First-principles data

According to r2SCAN, La3S4 (#65) has a ΘD (elastic) of 281.2 K. Experimentally, La3S4 (I-43d) has a Debye temperature of 227 K (calorimetric, low-temperature heat capacity).
According to SG4, full-Heusler Fe2TiGe (#225) has a volume of 11.7 Å³ per atom.
At the HSE06 level, PbCaTeO6 (#149) shows an effective mass of electrons of 0.41 m_e.
At the HSE12 level, Rh2SiAs (#26) shows a calculated bandgap energy of 0.00 eV.
According to PET-OMat-S (machine-learned potential), PtPd6Hg (P4/mmm) has a bulk modulus B of 158 GPa.
At the r2SCAN level, AlInPSb (#115) shows a volume of 27.3 Å³ per atom.
According to BLYP, Ge5SiC4 (#44) (at 9 gigapascals) has a density of electronic states g(E) within roughly 0.2 eV on either side of the Fermi level of 0.189 states/eV per atom.
At the PBEsol level, NiSr2O3Cl (#129) shows a bulk modulus B of 64 GPa.
According to r2SCAN, CdAg (#221) (biaxially strained by +2.25% in the (001) plane) has a density of electronic states g(E) within roughly 0.2 eV on either side of the Fermi level of 0.247 states/eV per atom, an average electron speed at the Fermi level of 15.73 10⁵ m/s and an average of the two in-plane principal stresses (tension taken as positive) of -0.127 GPa.
According to LAK, K2NiF4-type VSr2O4 (biaxially strained by +1.5% in the (001) plane) has a density of electronic states g(E) within roughly 0.2 eV on either side of the Fermi level of 0.369 states/eV per atom, a spin polarization around the Fermi energy of 99.94 % and a largest atomic spin magnetic moment of 1.008 Bohr magnetons.
According to SCAN+rVV10, AlIrTiCa (#129) (biaxially strained by -1% in the (110) plane) has a volume of 16.7 Å³ per atom.
According to PET-OMat-S+D3(BJ) (machine-learned potential), C16H8F4I2N2O2 (#2) (remark: doubtful: it relaxed to a cell whose proportions differ from the given one's by over 8%) has a volume of 12.5 Å³ per atom. Measurements on it find a volume of 12.67 Å³/atom (90 K, diffraction).
According to r2SCAN, double perovskite RuLuBa2O6 has a volume of 14.3 Å³ per atom. As measured, it has a volume of 14.15 Å³/atom (diffraction).
According to r2SCAN, Ga3PAs2 (Immm) has a density of electronic states g(E) within roughly 0.2 eV on either side of the Fermi level of 0.495 states/eV per atom.
At the r2SCAN+SOC level, Zr2YGe4 (#71) (remark: doubtful: it includes the strain energy of another functional's geometry) shows a ΔHf of -0.71 eV per atom.
According to PBEsol, Sc2TiO5 (Cmcm) (+0.8% biaxial strain in the (001) plane) has an orientationally averaged effective hole mass (harmonic average) of 1.395 m_e, a strain energy per atom of 1.534 meV/atom and an average of the two in-plane principal stresses (tension taken as positive) of 2.755 GPa.